Calculated properties

SrGaAlSe4 (space group P4/nbm) by r²SCAN+rVV10 → magnetic moment 0.00 μB per atom
antiperovskite Sc<sub>3</sub>InN, nickel interstitial defect by r2SCAN → binding energy of one added Ni atom -2.04 eV, volume that one added Ni atom takes up 13.8 Å³, change of the cell's net moment with one Ni atom added 0.00 μB
Sc<sub>3</sub>TaN<sub>4</sub> (space group Cmmm, orthorhombic), temperature: 1600 by PET-MAD, by classical dynamics → mean linear thermal expansion from 300 K to 1600 K in dynamics under a universal potential 9.4 10⁻⁶/K
CsLaCdTe<sub>3</sub> (space group Cmcm, orthorhombic), (010) surface by the study of adsorption in HSE06 (starting from r²SCAN+rVV10's structures) → adsorption energy of CO by HSE06 -0.12 eV
Cu2ZnGeTe2S2 (space group P1) by r2SCAN → magnetic moment 0.00 μB per atom
PbCrO(BO<sub>3</sub>) (space group Pnma, orthorhombic) by r²SCAN+rVV10 → volume 11.9 Å³ per atom; vs measured: volume 12.00 Å³/atom (diffraction)
breyite (CaSiO3) (space group P-1) by DD-r²SCANH → calculated band gap 8.67 eV
KPt2Te3 (space group R-3m) by r²SCAN+rVV10 → density 7.67 g/cm³, energy above competing phases -13 meV/atom, cohesive energy 4.09 eV/atom
MnCo5Al2 (space group I4/mmm) by r2SCAN → volume 11.5 Å³ per atom
Nb10Ge7 (space group P-31m), (10-11) surface by r2SCAN → surface energy 1.90 J/m²
Sc<sub>12</sub>Al<sub>11</sub>AsN<sub>24</sub> (space group Pm, monoclinic) by HSE06 → calculated band gap with spin-orbit coupling 2.50 eV, density 3.56 g/cm³, energy above competing phases 238 meV/atom
D019 Mn<sub>3</sub>Ga (space group P6<sub>3</sub>/mmc, hexagonal), (10-10) surface, slab: large by RPBE → adsorption energy of H by RPBE -0.37 eV, adsorption energy of OH by RPBE -0.28 eV, adsorption energy of H less that of OH by RPBE -0.09 eV